GaSb2Te2Cl4 (P-1): calculated and measured properties

Volume
- lab: 30.49 Å³/atom (123 K, diffraction)
- calculated, r2SCAN+rVV10: 30.41 Å³/atom